DFT results

According to PBEsol, GeSiO4 in P2 has an ε_s of 5.5. According to PBEsol, wurtzite MgTe in P6₃mc ((101̄0) biaxial strain, ε = +3%) has an ε_s of 8.2. As measured, unstrained MgTe (β, wurtzite, P63mc) has a static permittivity of 6.1. According to PBEsol, hexagonal BiGaO₃ in P6₃/mmc has an ε_s of 37.5. At the PBE level, orthorhombic BC₂N in P222₁ ((010) biaxial strain, ε = -1.6%) shows an ε_s of 6.6. At the PBE level, zinc-blende AlAs in F-43m shows an ε_s of 11.6. When it is measured, the static permittivity is 10.1 (zincblende, 300 K). At the PBEsol level, CaMg2As2 in P-3m1 (+1.6% biaxial strain in the (0001) plane, other dimensions held) shows an ε_s of 16.6. At the PBEsol level, monoclinic Mg₄CdZnO₆ in P2/m (external pressure of 12 GPa) shows an ε_s of 12.4. According to PBEsol, tetragonal ordered Ga₀.₅Al₀.₅P in P4̄m2 (+1.5% uniaxial deformation along [001]) has an ε_s of 11.7. According to PBE, Rb2ZrF6 in P-3m1 has an ε_s of 10.1. At the PBEsol level, B2 CsCl ((001) biaxial strain, ε = +0.75%) shows an ε_s of 8.6. As measured, unstrained CsCl (Pm-3m) has a static permittivity of 6.968 (300 K). According to PBEsol, cubic ordered AlSb₀.₇₅As₀.₂₅ in P4̄3m (remark: doubtful) has an ε_s of 13.2. At the PBE level, rhombohedral RbO₃I in R3m shows an ε_s of 8.2. At the PBEsol level, cubic C in Fd3̄m (+4.5% [001] uniaxial strain, lateral dimensions fixed) shows an ε_s of 5.9. Measurements on unstrained C (diamond, Fd-3m) find a static permittivity of 5.6 (at MHz). According to PBE, alpha-Ga2O3 in R-3c has an ε_s of 16.2. As measured, Ga2O3 (alpha, corundum, R-3c) has a static permittivity of 12.14 (film, in the basal plane, 300 K, infrared ellipsometry with LST relation). According to PBEsol, elpasolite (K₂NaAlF₆) (+3% biaxial (110) strain at constant perpendicular cell length) has an ε_s of 9.3. According to PBEsol, zhangpeishanite (BaFCl) (using the BaFBr cell parameters) has an ε_s of 12.3. According to PBEsol, trigonal ordered Sc₀.₅Al₀.₅N in P3m1 (-3.6% uniaxial deformation along [112̄0]) has an ε_s of 11.4. According to PBEsol, spinel Si₃N₄ has an ε_s of 12.3. Measurements on Si3N4 (phase not stated) find a static permittivity of 7 (298 K). According to PBE, orthorhombic HfSnO₄ in Cmmm (+1.6% biaxial (100) strain at constant perpendicular cell length) has an ε_s of 20.2. According to PBE, rhombohedral LiNO₃ in R3̄c has an ε_s of 8.3. According to PBEsol, tetragonal BaLiAgGeSe₄ in I4̄ (+2% uniaxial deformation along [001]) (remark: doubtful) has an ε_s of 11.2. At the PBE level, tetragonal ordered AlP₀.₅As₀.₅ in P4̄m2 shows an ε_s of 11.0. At the PBE+D3(BJ) level, trigonal PbZrN₂ in P3m1 (remark: doubtful) shows an ε_s of 12.9. At the PBE level, cubic ordered Ga₀.₂₅Al₀.₇₅N in P4̄3m ((001) biaxial strain, ε = +2%) shows an ε_s of 9.3.